DFT results

PBE run on trigonal LiMgAlF6 (#163) finished: volumetric mass density = 3.106 g/cm³, mean distance to the closest neighbouring atom = 1.876 Å, cell length a = 4.901 Å, unit-cell parameter c = 8.854 Å, average nearest-neighbor distance at the 6-coordinate Mg site = 2.044 Å
PBE+D3(BJ) run on Zn3In2O6 (P3m1) finished: volumetric mass density = 6.077 g/cm³, mean distance to the closest neighbouring atom = 2.014 Å, cell length a = 3.423 Å, unit-cell parameter c = 14.05 Å, average distance from the O site to its first coordination shell = 2.062 Å
PBEsol run on tetragonal NaAgBr2 (#123) finished: volumetric mass density = 5.031 g/cm³, mean distance to the closest neighbouring atom = 2.882 Å, cell length a = 4.080 Å, unit-cell parameter c = 5.763 Å, average nearest-neighbor distance at the 6-coordinate Br site = 2.884 Å
LDA run on B2 TaRu (#221) finished: volumetric mass density = 15.49 g/cm³, mean distance to the closest neighbouring atom = 2.698 Å, cell length a = 3.115 Å, average nearest-neighbor distance at the 8-coordinate Ta site = 2.698 Å [expt.: a = 3.187 Å (diffraction); TaRu (L1_0, P4/mmm): density 14.83 g/cm³]
PBE run on YScO3 (Pm-3m) finished: volumetric mass density = 4.656 g/cm³, mean distance to the closest neighbouring atom = 2.175 Å, cell length a = 4.018 Å, shortest interatomic distance involving Sc = 2.009 Å [expt.: YScO3 (perovskite, Pnma): density 4.931 g/cm³ (from unit-cell volume)]
PBEsol run on monoclinic ZrSiO4 (#11) finished: volumetric mass density = 4.722 g/cm³, mean distance to the closest neighbouring atom = 1.740 Å, cell length a = 5.359 Å, b = 3.584 Å, unit-cell parameter c = 6.853 Å, β (conventional cell) = 101.6 degrees [expt.: ZrSiO4 (zircon, I41/amd): density 4.6 g/cm³ (pycnometry)]
PBE+D3(BJ) run on hexagonal ordered In0.5Ga0.5Te (#186) finished: volumetric mass density = 5.604 g/cm³, mean distance to the closest neighbouring atom = 2.696 Å, cell length a = 4.188 Å, unit-cell parameter c = 17.16 Å, average nearest-neighbor distance at the 3-coordinate Te site = 2.774 Å
PBE run on tetragonal ordered ZrGe0.5Si0.5O4 (#82) finished: volumetric mass density = 5.475 g/cm³, mean distance to the closest neighbouring atom = 1.796 Å, cell length a = 4.838 Å, unit-cell parameter c = 10.66 Å, average nearest-neighbor distance at the 8-coordinate Zr site = 2.226 Å
PBE run on trigonal LuScO3 (#156) finished: volumetric mass density = 7.260 g/cm³, mean distance to the closest neighbouring atom = 2.166 Å, cell length a = 3.502 Å, unit-cell parameter c = 5.771 Å, average nearest-neighbor distance at the 7-coordinate Lu site = 2.319 Å
PBEsol run on rhombohedral TlLaAsCl (#160) finished: volumetric mass density = 5.891 g/cm³, mean distance to the closest neighbouring atom = 2.955 Å, cell length a = 4.288 Å, unit-cell parameter c = 24.10 Å, average nearest-neighbor distance at the 6-coordinate Tl site = 3.513 Å
PBEsol run on rhombohedral LaAlO3 finished: volumetric mass density = 6.583 g/cm³, mean distance to the closest neighbouring atom = 2.016 Å, cell length a = 5.353 Å, unit-cell parameter c = 13.05 Å, average nearest-neighbor distance at the 6-coordinate La site = 2.578 Å [expt.: density 6.51 g/cm³ (pseudocubic perovskite, single crystal, 298 K), a = 3.79 Å (pseudo-cubic perovskite, single crystal, pseudo-cubic lattice parameter)]
PBE run on trigonal LiBaLaHf3O9 (#156) finished: volumetric mass density = 7.394 g/cm³, mean distance to the closest neighbouring atom = 2.137 Å, cell length a = 5.860 Å, unit-cell parameter c = 7.270 Å, average nearest-neighbor distance at the 3-coordinate Ba site = 2.843 Å
PBEsol run on rhombohedral Na2HfMoO6 (#146) finished: volumetric mass density = 5.807 g/cm³, mean distance to the closest neighbouring atom = 2.019 Å, cell length a = 5.503 Å, unit-cell parameter c = 13.62 Å, average distance from the Na site to its first coordination shell = 2.485 Å
PBE run on orthorhombic In2B3N4P (#44) finished: volumetric mass density = 5.450 g/cm³, mean distance to the closest neighbouring atom = 1.853 Å, cell length a = 3.022 Å, b = 3.028 Å, unit-cell parameter c = 23.24 Å, average nearest-neighbor distance at the 4-coordinate In site = 2.127 Å
r2SCAN run on rhombohedral Au3PS3 (#161) finished: volumetric mass density = 7.861 g/cm³, mean distance to the closest neighbouring atom = 2.230 Å, cell length a = 10.71 Å, unit-cell parameter c = 9.158 Å, average nearest-neighbor distance at the 3-coordinate Au site = 2.674 Å
PBEsol run on tetragonal CdZn2O3 (#119) finished: volumetric mass density = 6.116 g/cm³, mean distance to the closest neighbouring atom = 2.015 Å, cell length a = 3.317 Å, unit-cell parameter c = 14.37 Å, average nearest-neighbor distance at the 4-coordinate Cd site = 2.187 Å
PBE run on tetragonal LuSnAlC2 (#115) finished: volumetric mass density = 6.481 g/cm³, mean distance to the closest neighbouring atom = 2.352 Å, cell length a = 3.933 Å, unit-cell parameter c = 5.709 Å, average nearest-neighbor distance at the 4-coordinate Sn site = 2.294 Å
PBE run on AgPb3 (Pm-3m) finished: volumetric mass density = 10.64 g/cm³, mean distance to the closest neighbouring atom = 3.427 Å, cell length a = 4.847 Å, average nearest-neighbor distance at the 12-coordinate Pb site = 3.427 Å
PBE run on MgHf2O5 (Cmcm) finished: volumetric mass density = 7.126 g/cm³, mean distance to the closest neighbouring atom = 2.023 Å, cell length a = 3.970 Å, b = 10.35 Å, unit-cell parameter c = 10.47 Å, average nearest-neighbor distance at the 6-coordinate Hf site = 2.098 Å
rev-vdW-DF2 run on monoclinic Cd3SO6 (#11) finished: volumetric mass density = 5.851 g/cm³, mean distance to the closest neighbouring atom = 1.875 Å, cell length a = 6.421 Å, b = 5.866 Å, unit-cell parameter c = 7.169 Å, β (conventional cell) = 102.0 degrees
rVV10 run on orthorhombic PbSnCl6 (#51) finished: volumetric mass density = 3.850 g/cm³, mean distance to the closest neighbouring atom = 2.732 Å, cell length a = 6.861 Å, b = 10.84 Å, unit-cell parameter c = 6.247 Å, average nearest-neighbor distance at the 6-coordinate Sn site = 2.667 Å
PBEsol run on orthorhombic HfCr3N4 (#65) finished: volumetric mass density = 8.668 g/cm³, mean distance to the closest neighbouring atom = 2.071 Å, cell length a = 5.883 Å, b = 8.410 Å, unit-cell parameter c = 3.024 Å, average nearest-neighbor distance at the 6-coordinate Cr site = 2.087 Å
PBE run on Al2InN3 (I4/mmm) finished: volumetric mass density = 5.718 g/cm³, mean distance to the closest neighbouring atom = 2.032 Å, cell length a = 3.074 Å, unit-cell parameter c = 12.96 Å, average nearest-neighbor distance at the 6-coordinate Al site = 2.150 Å
PBEsol run on cubic CaTi2ZrO6 (#225) finished: volumetric mass density = 4.803 g/cm³, mean distance to the closest neighbouring atom = 2.069 Å, cell length a = 7.645 Å, average nearest-neighbor distance at the 12-coordinate Zr site = 2.703 Å
PBEsol run on Nb4CP3 (Pmmm) finished: volumetric mass density = 6.707 g/cm³, mean distance to the closest neighbouring atom = 2.363 Å, cell length a = 3.392 Å, b = 4.898 Å, unit-cell parameter c = 7.101 Å, average nearest-neighbor distance at the 6-coordinate P site = 2.517 Å
PBEsol run on trigonal ordered In0.5Ga0.5Sb0.5As0.5 (#156) finished: volumetric mass density = 5.566 g/cm³, mean distance to the closest neighbouring atom = 2.599 Å, cell length a = 4.294 Å, unit-cell parameter c = 21.37 Å, average nearest-neighbor distance at the 4-coordinate Sb site = 2.704 Å
r2SCAN run on cubic YBO3 (#221) finished: volumetric mass density = 5.913 g/cm³, mean distance to the closest neighbouring atom = 1.874 Å, cell length a = 3.462 Å, average nearest-neighbor distance at the 6-coordinate B site = 1.731 Å
PBEsol run on tetragonal CuCo2Ni (#123) finished: volumetric mass density = 9.365 g/cm³, mean distance to the closest neighbouring atom = 2.432 Å, cell length a = 3.439 Å, unit-cell parameter c = 3.600 Å, average nearest-neighbor distance at the 12-coordinate Cu site = 2.470 Å
LDA run on orthorhombic Pd2NiSi6 (#71) finished: volumetric mass density = 5.520 g/cm³, mean distance to the closest neighbouring atom = 2.365 Å, cell length a = 3.919 Å, b = 5.723 Å, unit-cell parameter c = 11.80 Å, average nearest-neighbor distance at the 8-coordinate Pd site = 2.475 Å
rev-vdW-DF2 run on GeBi2Sb2Se7 (P3m1) finished: volumetric mass density = 6.585 g/cm³, mean distance to the closest neighbouring atom = 2.859 Å, cell length a = 4.094 Å, unit-cell parameter c = 22.35 Å, average distance from the Se site to its first coordination shell = 2.927 Å
PBE run on phenacite-type Ge3N4, relaxed from P63 finished: volumetric mass density = 5.118 g/cm³, mean distance to the closest neighbouring atom = 1.852 Å, cell length a = 8.122 Å, unit-cell parameter c = 3.111 Å, shortest interatomic distance involving Ge = 1.850 Å [expt.: a = 8.032 Å (powder diffraction); Ge3N4 (phase not stated): density 5.2 g/cm³]
PBEsol run on cubic NbWCo4 (#216), uniaxial strain ε = -3% along [001] finished: volumetric mass density = 12.04 g/cm³, mean distance to the closest neighbouring atom = 2.422 Å, smallest first-neighbour distance of cobalt = 2.299 Å, first-shell Co bond distance (max.) = 2.354 Å, ⟨ε_⊥⟩ = 1.003 %